Simulation summary

r2SCAN gives AgAuTe in #14 a magnetization M of 0.00 μ_B/atom.

r²SCAN+U+rVV10 predicts that TmFeO3 in Pnma (remark: 4f moments left out) has a magnetization M of 0.00 μ_B/atom.

r2SCAN predicts that strontium metagermanate (SrGeO₃) in #148 has a magnetization M of 0.00 μ_B/atom.

Experimentally, GdTaO4 (C2/c) has a saturation moment per atom of 1.147 μB (powder, saturating magnetisation at 2 K and 9 T). r2SCAN predicts that gadolinium orthotantalate (GdTaO₄) in #13 has a magnetization M of 0.00 μ_B/atom.

r2SCAN gives Zr₃Fe₄Ge₄ in #71 a magnetization M of 0.00 μ_B/atom.

r2SCAN predicts that ordered ZrGe₁.₅Si₀.₅ in #51 has a magnetization M of 0.00 μ_B/atom.

r²SCANh gives Cu2BeGeTe4 in I-4 a magnetization M of 0.00 μ_B/atom.

r2SCAN predicts that Hf₄BN₃ in #12 has a magnetization M of 0.00 μ_B/atom.

r²SCAN+rVV10 predicts that BaBi₂O(BO₃)₂ in #176 has a magnetization M of 0.00 μ_B/atom.

HSE06 gives HfSi₂O₆ in #15 a magnetization M of 0.00 μ_B/atom.

r2SCAN predicts that V3TcB4 in Pmm2 has a magnetization M of 0.00 μ_B/atom.

r2SCAN predicts that Li2MgGeO4 in Pmn21 has a magnetization M of 0.00 μ_B/atom.

vdW-DF3-opt2 predicts that Mg2Ga2SeS4 in P-3m1 has a magnetization M of 0.00 μ_B/atom.

r²SCAN+rVV10 predicts that CuAu-type NaBi has a magnetization M of 0.00 μ_B/atom.

r2SCAN predicts that Cs₂CuCrS₄ in #70 (remark: the magnetic order is undecided) has a magnetization M of 0.12 μ_B/atom.

HSE06 gives Hf3SnO8 in P-1 a magnetization M of 0.00 μ_B/atom.

r2SCAN gives TlY₅Te₄ in #87 a magnetization M of 0.00 μ_B/atom.

r2SCAN gives MgCd₂O₃ in #63 a magnetization M of 0.00 μ_B/atom.

r2SCAN gives Ba2Si in Pnma a magnetization M of 0.00 μ_B/atom.

r2SCAN predicts that Ca₃RhGa₃ in #44 has a magnetization M of 0.00 μ_B/atom.

r2SCAN gives Ba₆Ni₅O₁₅ in #155 (remark: the magnetic order is undecided) a magnetization M of 0.08 μ_B/atom.

r2SCAN gives BiGaTeO6 in P312 a magnetization M of 0.00 μ_B/atom.

When Fe0.2Co0.8 (alloy) is measured, the saturation moment per atom is 1.95 μB. r2SCAN predicts that FeCo4 in I4/m has a magnetization M of 2.10 μ_B/atom.

HSE06+D3 gives AgCd2AlTe4 in I-42m a magnetization M of 0.00 μ_B/atom.